Computed values

## Ta4GaC3 (P63/mmc)
DFT (r2SCAN) results
remark: metallic, and in good metals electrons carry most of the heat
electronic thermal conductivity κ_e at 300 K estimated using the Wiedemann-Franz law: 22 W m⁻¹ K⁻¹
B/G: 1.61
longitudinal speed of sound: 5.85 km/s
shear wave velocity: 3.41 km/s
average speed of sound: 3.79 km/s
T_D: 483 K
lower limit of lattice thermal conductivity: 1.3 W m⁻¹ K⁻¹

## NiP₃ (Im3̄)
DFT (r2SCAN) results
remark: metallic, and in good metals electrons carry most of the heat
electronic thermal conductivity κ_e at 300 K estimated using the Wiedemann-Franz law: 11 W m⁻¹ K⁻¹
B/G: 1.52
longitudinal speed of sound: 7.50 km/s
shear wave velocity: 4.44 km/s
average speed of sound: 4.92 km/s
T_D: 596 K
lower limit of lattice thermal conductivity: 1.5 W m⁻¹ K⁻¹

## Sc2Ti3Si4 (P21/c)
DFT (r2SCAN) results
remark: metallic, and in good metals electrons carry most of the heat
electronic thermal conductivity κ_e at 300 K estimated using the Wiedemann-Franz law: 11 W m⁻¹ K⁻¹
B/G: 1.43
longitudinal speed of sound: 8.02 km/s
shear wave velocity: 4.83 km/s
average speed of sound: 5.34 km/s
T_D: 626 K
lower limit of lattice thermal conductivity: 1.5 W m⁻¹ K⁻¹

## Sr₃Al₂Ge₂ (Immm)
DFT (r2SCAN) results
remark: metallic, and in good metals electrons carry most of the heat
electronic thermal conductivity κ_e at 300 K estimated using the Wiedemann-Franz law: 11 W m⁻¹ K⁻¹
B/G: 1.34
longitudinal speed of sound: 4.78 km/s
shear wave velocity: 2.92 km/s
average speed of sound: 3.23 km/s
T_D: 315 K
lower limit of lattice thermal conductivity: 0.64 W m⁻¹ K⁻¹

## LaIr₂Zn₂B (P4/mmm)
DFT (r2SCAN) results
remark: metallic, and in good metals electrons carry most of the heat
electronic thermal conductivity κ_e at 300 K estimated using the Wiedemann-Franz law: 30 W m⁻¹ K⁻¹
B/G: 1.58
longitudinal speed of sound: 5.05 km/s
shear wave velocity: 2.95 km/s
average speed of sound: 3.28 km/s
T_D: 384 K
lower limit of lattice thermal conductivity: 0.94 W m⁻¹ K⁻¹

## Ba₂Ag₃In₂ (Cmcm)
DFT (r2SCAN) results
remark: metallic, and in good metals electrons carry most of the heat
electronic thermal conductivity κ_e at 300 K estimated using the Wiedemann-Franz law: 14 W m⁻¹ K⁻¹
B/G: 2.46
longitudinal speed of sound: 3.03 km/s
shear wave velocity: 1.55 km/s
average speed of sound: 1.74 km/s
T_D: 169 K
lower limit of lattice thermal conductivity: 0.36 W m⁻¹ K⁻¹

## CuPdS₂ (Pmna)
DFT (r2SCAN) results
remark: metallic, and in good metals electrons carry most of the heat
electronic thermal conductivity κ_e at 300 K estimated using the Wiedemann-Franz law: 24 W m⁻¹ K⁻¹
B/G: 6.34
longitudinal speed of sound: 4.67 km/s
shear wave velocity: 1.69 km/s
average speed of sound: 1.92 km/s
T_D: 216 K
lower limit of lattice thermal conductivity: 0.64 W m⁻¹ K⁻¹

## Ta₅NbRh₂ (P4̄m2)
DFT (r2SCAN) results
remark: metallic, and in good metals electrons carry most of the heat
PBEsol Wiedemann-Franz electronic thermal conductivity κ_el at 300 K: 25 W m⁻¹ K⁻¹
B/G: 2.05
longitudinal speed of sound: 5.12 km/s
shear wave velocity: 2.79 km/s
average speed of sound: 3.11 km/s
T_D: 360 K
lower limit of lattice thermal conductivity: 0.90 W m⁻¹ K⁻¹

## Al (Fm3̄m)
DFT (r2SCAN) results
remark: metallic, and in good metals electrons carry most of the heat
electronic thermal conductivity κ_e at 300 K estimated using the Wiedemann-Franz law: 340 W m⁻¹ K⁻¹
B/G: 2.15
longitudinal speed of sound: 7.33 km/s
shear wave velocity: 3.93 km/s
average speed of sound: 4.39 km/s
T_D: 519 K
lower limit of lattice thermal conductivity: 1.3 W m⁻¹ K⁻¹
experiment: longitudinal speed of sound = 6400 m/s, or 6.4 km/s (298 K), transverse speed of sound = 3.1 km/s (273 K), mean speed of sound = 3.42 km/s (Debye average of CRC Handbook measured speeds), Debye temperature = 420 K (cubic)

## CoNi₂ZnN (P4/mmm)
DFT (r2SCAN) results
remark: metallic, and in good metals electrons carry most of the heat
PBEsol Wiedemann-Franz electronic thermal conductivity κ_el at 300 K: 16 W m⁻¹ K⁻¹
B/G: 2.28
longitudinal speed of sound: 6.38 km/s
shear wave velocity: 3.36 km/s
average speed of sound: 3.75 km/s
T_D: 512 K
lower limit of lattice thermal conductivity: 1.5 W m⁻¹ K⁻¹

## Mg2AgAu (Fm-3m)
DFT (r2SCAN) results
remark: metallic, and in good metals electrons carry most of the heat
electronic thermal conductivity κ_e at 300 K estimated using the Wiedemann-Franz law: 160 W m⁻¹ K⁻¹
B/G: 2.45
longitudinal speed of sound: 3.92 km/s
shear wave velocity: 2.02 km/s
average speed of sound: 2.26 km/s
T_D: 258 K
lower limit of lattice thermal conductivity: 0.65 W m⁻¹ K⁻¹

## Y₂RuIrIn (Imm2)
DFT (r2SCAN) results
remark: metallic, and in good metals electrons carry most of the heat
electronic thermal conductivity κ_e at 300 K estimated using the Wiedemann-Franz law: 17 W m⁻¹ K⁻¹
B/G: 3.11
longitudinal speed of sound: 4.26 km/s
shear wave velocity: 2.02 km/s
average speed of sound: 2.27 km/s
T_D: 243 K
lower limit of lattice thermal conductivity: 0.60 W m⁻¹ K⁻¹

## TaFeP (Pnma)
DFT (r2SCAN) results
remark: metallic, and in good metals electrons carry most of the heat
electronic thermal conductivity κ_e at 300 K estimated using the Wiedemann-Franz law: 16 W m⁻¹ K⁻¹
B/G: 1.80
longitudinal speed of sound: 6.45 km/s
shear wave velocity: 3.65 km/s
average speed of sound: 4.05 km/s
T_D: 521 K
lower limit of lattice thermal conductivity: 1.4 W m⁻¹ K⁻¹

## Hf₂V₃Ir (R3̄m)
DFT (r2SCAN) results
remark: metallic, and in good metals electrons carry most of the heat
electronic thermal conductivity κ_e at 300 K estimated using the Wiedemann-Franz law: 40 W m⁻¹ K⁻¹
B/G: 2.30
longitudinal speed of sound: 5.10 km/s
shear wave velocity: 2.67 km/s
average speed of sound: 2.99 km/s
T_D: 352 K
lower limit of lattice thermal conductivity: 0.91 W m⁻¹ K⁻¹

## Li₂PtSb (F4̄3m)
DFT (r2SCAN) results
remark: metallic, and in good metals electrons carry most of the heat
electronic thermal conductivity κ_e at 300 K estimated using the Wiedemann-Franz law: 44 W m⁻¹ K⁻¹
B/G: 2.62
longitudinal speed of sound: 3.92 km/s
shear wave velocity: 1.97 km/s
average speed of sound: 2.21 km/s
T_D: 263 K
lower limit of lattice thermal conductivity: 0.70 W m⁻¹ K⁻¹

## MgNiRuAl (F4̄3m)
DFT (r2SCAN) results
remark: metallic, and in good metals electrons carry most of the heat
electronic thermal conductivity κ_e at 300 K estimated using the Wiedemann-Franz law: 160 W m⁻¹ K⁻¹
B/G: 1.67
longitudinal speed of sound: 6.54 km/s
shear wave velocity: 3.77 km/s
average speed of sound: 4.19 km/s
T_D: 528 K
lower limit of lattice thermal conductivity: 1.4 W m⁻¹ K⁻¹

## TaNb2Si2 (P4/mbm)
DFT (r2SCAN) results
remark: metallic, and in good metals electrons carry most of the heat
electronic thermal conductivity κ_e at 300 K estimated using the Wiedemann-Franz law: 16 W m⁻¹ K⁻¹
B/G: 1.66
longitudinal speed of sound: 6.53 km/s
shear wave velocity: 3.78 km/s
average speed of sound: 4.19 km/s
T_D: 498 K
lower limit of lattice thermal conductivity: 1.2 W m⁻¹ K⁻¹

## Al₃Ge (Pm3̄m)
DFT (r2SCAN) results
remark: metallic, and in good metals electrons carry most of the heat
PBEsol Wiedemann-Franz electronic thermal conductivity κ_el at 300 K: 110 W m⁻¹ K⁻¹
B/G: 6.20
longitudinal speed of sound: 5.06 km/s
shear wave velocity: 1.84 km/s
average speed of sound: 2.09 km/s
T_D: 245 K
lower limit of lattice thermal conductivity: 0.75 W m⁻¹ K⁻¹

## Nb₃B₄ (Immm)
DFT (r2SCAN) results
remark: metallic, and in good metals electrons carry most of the heat
electronic thermal conductivity κ_e at 300 K estimated using the Wiedemann-Franz law: 74 W m⁻¹ K⁻¹
B/G: 1.33
longitudinal speed of sound: 8.83 km/s
shear wave velocity: 5.41 km/s
average speed of sound: 5.97 km/s
T_D: 813 K
lower limit of lattice thermal conductivity: 2.3 W m⁻¹ K⁻¹

## AuInSn (P4₂/mmc)
DFT (r2SCAN) results
remark: metallic, and in good metals electrons carry most of the heat
electronic thermal conductivity κ_e at 300 K estimated using the Wiedemann-Franz law: 55 W m⁻¹ K⁻¹
B/G: 4.22
longitudinal speed of sound: 3.11 km/s
shear wave velocity: 1.32 km/s
average speed of sound: 1.49 km/s
T_D: 153 K
lower limit of lattice thermal conductivity: 0.38 W m⁻¹ K⁻¹

## Rh7Ir (Fm-3m)
DFT (r2SCAN) results
remark: metallic, and in good metals electrons carry most of the heat
electronic thermal conductivity κ_e at 300 K estimated using the Wiedemann-Franz law: 130 W m⁻¹ K⁻¹
B/G: 1.73
longitudinal speed of sound: 6.17 km/s
shear wave velocity: 3.52 km/s
average speed of sound: 3.91 km/s
T_D: 486 K
lower limit of lattice thermal conductivity: 1.3 W m⁻¹ K⁻¹

## TiMoZn₄ (F4̄3m)
DFT (r2SCAN) results
remark: metallic, and in good metals electrons carry most of the heat
electronic thermal conductivity κ_e at 300 K estimated using the Wiedemann-Franz law: 16 W m⁻¹ K⁻¹
B/G: 1.70
longitudinal speed of sound: 5.84 km/s
shear wave velocity: 3.35 km/s
average speed of sound: 3.72 km/s
T_D: 460 K
lower limit of lattice thermal conductivity: 1.2 W m⁻¹ K⁻¹

## Pd5B2 (C2/c)
DFT (r2SCAN) results
remark: metallic, and in good metals electrons carry most of the heat
electronic thermal conductivity κ_e at 300 K estimated using the Wiedemann-Franz law: 38 W m⁻¹ K⁻¹
B/G: 3.61
longitudinal speed of sound: 5.07 km/s
shear wave velocity: 2.28 km/s
average speed of sound: 2.57 km/s
T_D: 330 K
lower limit of lattice thermal conductivity: 1.0 W m⁻¹ K⁻¹

## SrIr₃B₂ (P6/mmm)
DFT (r2SCAN) results
remark: metallic, and in good metals electrons carry most of the heat
PBEsol Wiedemann-Franz electronic thermal conductivity κ_el at 300 K: 59 W m⁻¹ K⁻¹
B/G: 1.70
longitudinal speed of sound: 5.50 km/s
shear wave velocity: 3.16 km/s
average speed of sound: 3.51 km/s
T_D: 436 K
lower limit of lattice thermal conductivity: 1.1 W m⁻¹ K⁻¹